First-principles data

Nb4Te3 (R-3m) | r2SCAN+rVV10 | electronic DOS in a window of about ±0.2 eV centered on the Fermi energy 0.924 states/eV per atom
Ti4NbN5 (R-3m) | DFT (PBEsol) | electronic DOS in a window of about ±0.2 eV centered on the Fermi energy 0.393 states/eV per atom
NaLiBi2O6 (R3) | MACE-MPA-0 (machine-learned potential) | atomic volume 14.2 A^3/atom
YPdGaO4 (I4mm) | PW91 (remark: doubtful) | electronic DOS in a window of about ±0.2 eV centered on the Fermi energy 0.141 states/eV per atom
SnSi5C6 (P31m) | DFT (PBEsol) | hole effective mass (harmonic mean over directions) 0.693 m_e
PrLuAgZn (P4mm) | SevenNet-l3i5 (machine-learned potential) | c44 28.08 GPa | Voigt-Reuss-Hill Poisson ratio ν_VRH 0.332 | longitudinal sound speed in the polycrystalline material 3.304 km s⁻¹ | isotropic aggregate VS 1.657 km s⁻¹ | Debye temperature from elastic constants 191.8 K
CsCaI2Br (Pmmm), (001) biaxial strain, ε = +1% | DFT (PBEsol) | strain energy Es 0.880 meV/atom | direction-averaged in-plane stress σip (positive for tension) 0.365 GPa
TiSi (Cmmm), -2% uniaxial strain along [100] | DFT (PBE) | atomic volume 14.6 A^3/atom
ordered Y3Sc0.5Ga0.5N4 (C2/m), uniaxial strain ε = -0.5% along [001] | DFT (PBE) | unit-cell parameter a 22.11 Å | b lattice parameter 3.387 Å | lattice parameter c 5.901 Å | D_calc 5.745 g/cm³ | average nearest-neighbor distance 2.362 Å | minimum first-shell distance around Y 2.370 Å
Sc4AgPb (P-6m2) | SevenNet-0 (machine-learned potential) | lowest ω_opt(Γ) (< 0 if imaginary) 34.79 cm⁻¹
ordered MnSe0.5Te0.5 (P2/m), ε = +3% along [001], all other strain components zero | rSCAN | total magnetic moment per atom 0.00 μB/atom
ZnCl2, 2D sheet, +1% in-plane biaxial strain | HSE06@PBE | IP 8.99 eV
zinc-blende SnC (F-43m) | RPBE | computed min. direct gap 0.672 eV
BaCl2 (Pnma), (100) biaxial strain, ε = -2.25% | PBEsol+D3(BJ) | atomic volume 26.7 A^3/atom; vs experimental value: unstrained BaCl2 (Pnma): volume 29.24 Å³/atom (diffraction)
ZrNBr, 2D sheet, +2% in-plane biaxial strain | HSE06@PBE | computed energy gap 2.93 eV
MgZn3O4 (P3m1), -1.6% biaxial strain in the (0001) plane | DFT (r2SCAN) | average electron effective mass 0.25 m_e